DFT results

formula & space group & case & theory & remark & volume [A^3/atom] & measured \\
\hline
Zn7S6Se & R3m & - & LDA & - & 19.1 & - \\
NaCeO2 & I41/amd & - & PBE & - & 15.9 & - \\
Pb3SnTe4 & P4/mmm & +1.2% biaxial strain in the (001) plane & PBE & - & 35.6 & - \\
rhombohedral Mn3Fe8Co & R32, #155 & -0.75% strain applied along the [1-100] axis & PBEsol & - & 9.9 & - \\
tetragonal PbGeZr2O6 & P4/mmm, #123 & - & PBEsol & - & 13.9 & - \\
hexagonal close-packed nickel & - & spin-paired calculation & PBEsol & - & 10.4 & Ni (Fm-3m): volume = 10.94 Å³/atom (293 K, diffraction) \\
Ba2HfRuO6 & P4/mmm & +1.6% biaxial strain in the (001) plane & SevenNet-0 (machine-learned potential) & not the ground state & 14.5 & - \\
rhombohedral Na6CSe & R-3m, #166 & - & PET-OMat-S (machine-learned potential) & - & 27.6 & - \\
platinum & - & - & PBEsol & - & 15.0 & volume = 15.09 Å³/atom (diffraction) \\
orthorhombic zirconium titanate & Pmn2_1, #31 & - & PBEsol & - & 18.7 & - \\
tetragonal Zn2Mn3O5 & I4/mmm, #139 & - & MACE-MPA-0 (machine-learned potential) & - & 11.1 & - \\
orthorhombic RuCoPtSi6 & Imm2, #44 & - & CHGNet 0.3.0 (machine-learned potential) & doubtful: it relaxed to a cell whose proportions differ from the given one's by over 8% & 14.4 & - \\
H2HgGeO4 & Pmc21 & - & r2SCAN & - & 9.8 & - \\
MoNiSi & F-43m & - & LDA & - & 13.9 & - \\
orthorhombic Pt3Ge3BC & Amm2, #38 & - & PBE & - & 18.7 & - \\
monoclinic Zn3S2Se & Cc, #9 & - & LDA & - & 19.6 & - \\